Calculated properties

Compound; Space group; System; lab value; Functional; Remark; Result
GeSi₂; I-4m2; -1% biaxial strain in the (001) plane; -; Tersoff (force field); -; min. optical phonon freq. at Γ (imag. as negative) 151.0 cm-1
MgZrAgTl; F-43m; -; -; PET-OMat-S (machine-learned potential); -; ΔHf -0.04 eV atom⁻¹
Au2S; Pn-3m; -; volume 21.09 Å³/atom (diffraction); DFT-PBEsol; -; average volume per atom 23.9 Å3/atom
Pb₂ScVO₆; Amm2; -; -; DFT-PBEsol; -; average volume per atom 13.4 Å3/atom
NaLiMn₂S₄; Pmm2; -; -; DFT-PBE; not the ground state; longest Na–neighbour distance in the first coordination sphere 2.864 Å
NbMoN2; P-3m1; +4.5% shear strain between [1-100] and [0001]; -; DFT-PBEsol; -; "mean nearest-neighbour (NN) spacing 2.148 Å; minimum distance from Nb to its nearest neighbors 2.158 Å; longest Nb–neighbour distance in the first coordination sphere 2.230 Å"
full-Heusler MnRu₂Si; -; -; -; DFT-PBE; not the ground state; "density of electronic states g(E) within roughly 0.2 eV on either side of the Fermi level 0.573 states/eV per atom; average vF 3.017 10⁵ m/s; spin polarization around the Fermi energy 95.16 %; maximum site-projected spin moment 2.841 Bohr magnetons"
half-Heusler TaFeSb; -; -; -; MS2; -; hole eff. mass (directional harmonic avg.) 0.918 m_e
Ti3V3Al2C4; P3m1; on the lattice of Ti3Ta3Al2C4; -; DFT-PBE; -; density of electronic states g(E) within roughly 0.4 eV on either side of the Fermi level 0.506 states/eV per atom
calcite-type VBO₃; R-3c; -1.2% biaxial strain in the (0001) plane; unstrained VBO3 (R-3c): volume 8.64 Å³/atom (diffraction); DFT-PBEsol; -; average volume per atom 8.7 Å3/atom
WNbSe₂Te₂; P3m1; -; -; rev-vdW-DF2; doubtful; density of electronic states g(E) within roughly 0.4 eV on either side of the Fermi level 0.491 states/eV per atom
TiMoS₄; P-6m2; -3% biaxial strain in the (0001) plane; -; GFN1-xTB (tight binding); doubtful: it relaxed to a cell whose proportions differ from the given one's by over 8%; calculated band gap Eg 0.13 eV
CrPtTe₄; P2/m; at 8 GPa; -; DFT-r2SCAN; -; "density of electronic states g(E) within roughly 0.2 eV on either side of the Fermi level 0.297 states/eV per atom; spin polarization around the Fermi energy 2.33 %; maximum site-projected spin moment 2.972 Bohr magnetons"
V6FeNi; Pm-3; -; -; MS2; -; density of electronic states g(E) within roughly 0.2 eV on either side of the Fermi level 0.759 states/eV per atom
rock-salt LaS; Fm-3m; -; bulk modulus 89 GPa; DFT-r2SCAN; -; K0 84 GPa
ordered Hf₀.₅Zr₀.₅N; P-3m1; P-3m1 order with 38% unlike pairs; -; DFT-PBE; -; "density of electronic states g(E) within roughly 0.4 eV on either side of the Fermi level 0.264 states/eV per atom; energy per atom referenced to the P3m1 atomic arrangement 0.065 meV/atom"
SnPbSSe; Pm; -; -; DFT-r2SCAN; -; hole eff. mass (directional harmonic avg.) 0.345 m_e
MgCd₂ZnS₄; Cm; -; -; DFT-r2SCAN; -; hole eff. mass (directional harmonic avg.) 0.478 m_e
SrBaRu₂O₆; Fm-3m; -; -; AM05; doubtful; net magnetization 0.25 μB per atom
MgFe₂O₄; I4₁/amd; -0.8% uniaxial strain along [100]; unstrained MgFe2O4 (P4122): volume 9.98 Å³/atom (diffraction); rigid-ion Morse (force field); -; average volume per atom 10.3 Å3/atom
GaInPSb; Pmm2; +2% biaxial strain in the (001) plane; -; DFT-PBE; -; "E(ε) − E(0) 5.236 meV/atom; mean in-plane normal stress in the tension-positive convention 1.489 GPa"
MnVAsSb; P3m1; at 2 GPa; -; DFT-r2SCAN; -; "density of electronic states g(E) within roughly 0.2 eV on either side of the Fermi level 0.545 states/eV per atom; average vF 3.025 10⁵ m/s; spin polarization around the Fermi energy 21.33 %; maximum site-projected spin moment 3.205 Bohr magnetons"
Ga₃P₂N; Cmc2₁; +1.6% uniaxial strain along [001]; -; DFT-PBEsol; -; calculated band gap Eg 1.46 eV
ordered Zr₀.₂₅Ti₀.₇₅O₂; Cmmm; +3% shear strain between [100] and [010]; -; DFT (LDA); -; min. optical phonon freq. at Γ (imag. as negative) -63.80 cm-1